Within r²SCAN, the chromium sulfide Cr2S3 (R-3) (on the lattice of Cr2Se3) is found to have a largest atomic spin magnetic moment of 3.287 μ_B. In the lab, unstrained Cr2S3 (β, R-3) shows an ordered moment of 1.72 μB (for Cr, 4.2 K, Cr I site).
Within PBEsol, NaMnAs (P4/nmm) is found to have a largest atomic spin magnetic moment of 3.512 μ_B. Experimentally, it has an ordered moment of 4 μB (tetragonal Cu2Sb-type, powder, for Mn, neutron diffraction).
Within PBE, the scandium vanadium silicide Sc3V2Si3 (P63/mcm) is found to have a largest atomic spin magnetic moment of 0.000 μ_B.
Within PBEsol, the lanthanum nickel aluminum oxide La2NiAlO6 (P4/mmm) (remark: doubtful) is found to have a largest atomic spin magnetic moment of 0.299 μ_B.
Within PBEsol, GdYPt2Bi2 (R3m) is found to have a largest atomic spin magnetic moment of 6.815 μ_B.
Within PBEsol, the nickel oxide NiO (R-3m) (-1% uniaxial strain along [11-20]) is found to have a largest atomic spin magnetic moment of 1.261 μ_B, a strain energy E_s of 0.488 meV per atom and a σ (uniaxial, tension positive) of -1.745 GPa. In the lab, unstrained NiO (rhombohedral, R-3m) shows an ordered moment of 2 μB (for Ni, neutron diffraction).
Within r²SCAN, FeSbO4 (F222) is found to have a largest atomic spin magnetic moment of 3.863 μ_B.
ordered Mg0.5Zn0.5FeF5 (C2) was studied in r²SCAN (remark: not the ground state), where its largest atomic spin magnetic moment equals 4.288 μ_B.